Simulation summary

crystal, symmetry, system, method, remark, result, lab value
KCl, F-43m, -, PET-OMAD-S (machine-learned potential), -, formation enthalpy -1.87 eV atom⁻¹, "KCl (sylvite, Fm-3m): formation enthalpy = -435.9 kJ/mol (298 K)"
HgNO₃, R3m, -, PBE+D3, -, computed bandgap 0.00 eV, -
GeSi₂O₆, C2, -2.4% biaxial strain parallel to (001), PET-OMAD-S (machine-learned potential), -, strain-induced change in total energy 3.641 meV/atom; mean biaxial stress (tension positive) -1.915 GPa, -
KLiNb₂O₆, R3, -3% biaxial strain parallel to (0001), DFT (PBE), -, cell volume per atom 15.0 Å3/atom, -
HfZr₂TiO₈, P-4m2, -, DFT (PBEsol), -, formation enthalpy -3.41 eV atom⁻¹, -
CuPt-type PdAg, -, -, EAM (force field), -, cell volume per atom 15.7 Å3/atom, -
LaSc₂S₄Br, P4/mmm, under +4.5% shear between [001] and [100], DFT (r2SCAN), -, electron effective mass 0.74 m_e, -
HfRuCoNi, F-43m, -, DFT (PBEsol), -, magnetic moment 0.65 μB per atom, -
AuGaCl₄, C2/m, under 0.5 GPa pressure, PBE+D3(BJ), -, a 11.49 Å; length of lattice vector b 3.541 Å; c 6.892 Å; density ρ 4.974 g/cc; avg. NN distance r_NN 2.437 Å; minimum first-shell distance around Cl 2.348 Å, -
LuGe₂TaO₆, P4/mmm, -, SevenNet-l3i5 (machine-learned potential), -, formation enthalpy -1.92 eV atom⁻¹, -
SnSb, P4/mmm, +1.5% axial strain in the [110] direction, DFT (PBE), without LO-TO splitting, maximum zone-center phonon frequency (no LO-TO splitting) 105 1/cm, -
SnSi3O8, C2/m, -, PET-MAD-S 1.6 (machine-learned potential), -, cell volume per atom 8.8 Å3/atom, -
Pd₆GeSi₂, P-6, +1% axial strain in the [0001] direction, SCAN, "doubtful: the k-mesh, or the interpolation on it, may be too coarse", DOS within ~0.2 eV of E_F 0.198 states/eV per atom, -
Pt, -, -, CHGNet 0.3.0 (machine-learned potential), -, cell volume per atom 15.7 Å3/atom, volume = 15.09 Å³/atom (diffraction)
Pd₅PtGe₃, Amm2, "+3% biaxial strain in (001), no Poisson relaxation", DFT (PBEsol), -, computed bandgap 0.00 eV, -
HfSn₂SiO₈, Cmmm, +3% biaxial strain parallel to (001), DFT (PBEsol), -, m_h* (harmonic average over directions) 1.883 m_e; strain-induced change in total energy 20.01 meV/atom; mean biaxial stress (tension positive) 9.423 GPa, -
Zr₄C₃Si, P6₃/mmc, -, DFT (PBEsol), doubtful, DOS within ~0.4 eV of E_F 0.214 states/eV per atom, -
PtCuAl3, I4mm, -, PET-OMat-S (machine-learned potential), without LO-TO splitting, maximum zone-center phonon frequency (no LO-TO splitting) 303 1/cm, -
WNiSi, Amm2, -, DFT (PBEsol), -, a 7.599 Å; length of lattice vector b 4.798 Å; c 8.018 Å; density ρ 12.30 g/cc; avg. NN distance r_NN 2.412 Å; minimum first-shell distance around Ni 2.243 Å, -
W₃Mo₃B₂P₂, Amm2, +1% biaxial strain parallel to (001), PET-MAD-S 1.6 (machine-learned potential), -, strain-induced change in total energy 3.063 meV/atom; mean biaxial stress (tension positive) 3.867 GPa, -
Ru2PtCuAl, I4mm, -, DFT (PBEsol), -, a 2.928 Å; c 15.43 Å; density ρ 12.25 g/cc; avg. NN distance r_NN 2.544 Å, -
CdGe4S5, I4/mmm, -, PET-OMat-S (machine-learned potential), -, lowest Γ-point phonon frequency excluding acoustic modes (imaginary reported as negative) -122.0 1/cm, -
Pb3SnTe4, Cmmm, -, DFT (r2SCAN), -, computed bandgap 0.63 eV, -
Ga₂Al₄N₃Sb₃, P3m1, under 0.5 GPa pressure, r2SCAN+rVV10, -, DOS within ~0.4 eV of E_F 0.265 states/eV per atom, -
RuNiGe2, Pmn21, at 5 GPa, DFT (PBEsol), -, cell volume per atom 13.6 Å3/atom, -
PtPd₅, Pmmm, -, EAM (force field), -, shear modulus (VRH average) 57.27 GPa; Young's modulus E in the Hill approximation 157.7 GPa, -
GeNi₂O₄, I-42m, in the GeCu₂O₄ lattice, DFT (PBEsol), -, highest spin moment of any atom 0.156 μB, "unstrained GeNi2O4 (spinel, Fd-3m): ordered moment = 2.2 μB (for Ni, neutron diffraction)"
SrMn₂As₂, P-3m1, "AFM, alternating (11-20) planes", DFT (PBEsol), -, density ρ 5.390 g/cc; avg. NN distance r_NN 2.586 Å, -
La₂FeAlO₆, C2/m, -, SCAN, doubtful: it includes the strain energy of another functional's geometry, formation enthalpy -3.28 eV atom⁻¹, -
VSSe, -, "two-dimensional crystal, ε_biax = -1% in plane", hybrid DFT (HSE06), doubtful, valence band maximum below the vacuum level 6.65 eV, -
cubic SrRuO₃, Pm-3m, -, WC, -, magnetic moment 0.31 μB per atom, "SrRuO3 (orthorhombic distorted perovskite (GdFeO3 type), Pnma): saturation moment per atom = 0.28 μB (high-field magnetization)"
8H-SiC, P63mc, -0.8% biaxial strain in the (0001) plane, Tersoff (force field), -, strain-induced change in total energy 2.369 meV/atom; mean biaxial stress (tension positive) -4.907 GPa, -